Computed values

When tetragonal SnCd₂Se₄ (space group P-42m) is calculated with r²SCAN+rVV10, the density-of-states mass of the electrons is 0.17 mₑ, the electron mass in the lightest direction is 0.17 mₑ, the electron mass in the heaviest direction is 0.22 mₑ, the electrons' distance to the next band at their edge is 1.69 eV, the density-of-states mass of the holes is 2.05 mₑ and the hole mass in the lightest direction is 0.92 mₑ.
When Ba2TiSnO6 (space group Fm-3m) (temperature: 600, bands: hse06, doping: 21) is calculated with r²SCAN's bands fitted to HSE06's (with spin-orbit coupling), the band gap of the bands used, in HSE06 with spin-orbit coupling, negative for an overlap is 4.59 eV.
When orthorhombic CuWTi₅Ge (space group Pmm2) is calculated with DFT-PBEsol, the formation energy is -0.2 eV/atom.
When monoclinic ZrHfBr₄Cl₂ (space group C2/m) is calculated with r²SCAN+rVV10, the magnetic moment is 0.0 μB/atom.
When dolomite-type MgCdC₂O₆ is calculated with r²SCAN, averaged at 300 K, the mean hole mass is 3.65 mₑ.
We ran DFT (r2SCAN) on NiGa (space group P213) and found that its formation energy is -0.4 eV/atom. As measured, NiGa (Pm-3m) has a formation enthalpy of -89.7 kJ/mol (give or take 0.02, by high-temperature direct synthesis calorimetry).
We ran G0W0 with spin-orbit coupling on tetragonal ZnNaPS₄ (space group I-4) and found that its calculated band gap is 4.9 eV.
When hexagonal MoNaO₃ (space group P6₃/mmc) is calculated with DFT (r2SCAN), the magnetic moment is 0.0 μB/atom.
We ran DFT (r2SCAN) on rhombohedral ReNb₃Cs₂O₁₂ (space group R3m) and found that its electronic permittivity by r2SCAN is 4.83.
When tetragonal Na₂CsBN₂ (space group I4/mmm) is calculated with r²SCAN, of the electrons alone, at long wavelengths, the refractive index is 1.861 and the birefringence is 0.075.
We ran hybrid DFT (HSE06) on tetragonal HgNa₂GeO₄ (space group I-4) and found that its calculated band gap is 3.0 eV.
We ran DFT-PBEsol on Th5SiSb3 (space group P63/mcm) and found that its mean linear thermal expansion at 300 K in the full quasi-harmonic approximation by PBEsol is 9.1 10⁻⁶/K, its share of the other modes' expansion at 300 K that stiffening modes cancel, by PBEsol is 0.0 % and its mismatch with 8 × 10⁻⁶/K of the mean linear thermal expansion from 300 to 1000 K by PBEsol is 1.0 10⁻⁶/K.
We ran DFT (r2SCAN) on rhombohedral AlBC₂ (space group R-3m) and found that its volume is 9 Å³/atom.
When monoclinic Na₂TeO₃ (sodium tellurite) (space group Cc) is calculated with DFT (r2SCAN), the electronic permittivity is 3.27, the lowest optical vibration at Γ is 68 cm⁻¹, the highest vibration at Γ, with the longitudinal shift is 745 cm⁻¹ and the mean frequency of the polar vibrations is 131 cm⁻¹.
We ran hybrid DFT (HSE06) on trigonal Bi₂AcLi₃ (space group P-3m1) and found that its calculated band gap is 0.6 eV.
When orthorhombic PdBaLi₆ (space group Immm) is calculated with DFT (r2SCAN), the magnetic moment is 0.0 μB/atom.
When rhombohedral RhBO₃ (space group R-3c) (temperature: 300) is calculated with DFT (r2SCAN), the lattice thermal conductivity along c at 300 K by the Boltzmann equation in r2SCAN is 59.04 W/(m K).
When TiReOsSb (space group P4/nmm) is calculated with r²SCAN+rVV10, the formation energy is -0.1 eV/atom.
When thallium indium disulfide-II is calculated with DFT (r2SCAN), the electronic permittivity is 8.88. In experiments on TlInS2 (C2/c), the electronic permittivity is 6.55 (in the basal plane, 300 K, Wemple-DiDomenico fit to the visible and near-infrared index).
We ran PBE0 on trigonal CaAl₂Si₂O₈ (CAS2) (space group P-3c1) and found that its formation energy is -3.1 eV/atom. In the lab, CaAl2Si2O8 (hexagonal anorthite) shows a formation enthalpy of -4222.6 kJ/mol, or -3.3665 eV/atom (single crystal).
We ran DFT-PBEsol on rhombohedral NaKB₂O₄ (space group R3) and found that its static dielectric constant is 9.
We ran DFT (r2SCAN) on rhombohedral ZnBe₄Pd (space group R3m) and found that its volume is 10 Å³/atom.
When rhombohedral CsBr₂Cl (cesium dibromochloride) (space group R3m) is calculated with an independent-particle absorption spectrum (r²SCAN+rVV10, shifted to HSE06's gap), the birefringence at 589 nm is 1.066 and the calculated height of the onset of absorption above the band gap is 0.27 eV.
We ran DFT (r2SCAN) on Ba3Ir(CN)3 (space group P63/m) (temperature: 300) and found that its lattice thermal conductivity in its best direction at 300 K by the Boltzmann equation in r2SCAN is 2.68 W/(m K), its lattice thermal conductivity in r2SCAN at 300 K in the worst direction is 1.45 W/(m K), its ratio of the lattice thermal conductivity in r2SCAN at 300 K in the best direction to that in the worst is 1.9, its mean lattice thermal conductivity with one isotope of each element at 300 K by the Boltzmann equation in r2SCAN is 1.87 W/(m K), its mean width of the phonons, as a share of their frequency, in r2SCAN at 300 K is 3.7 % and its share of the lattice thermal conductivity that is tunnelling between modes at 300 K by the Boltzmann equation in r2SCAN is 9 %.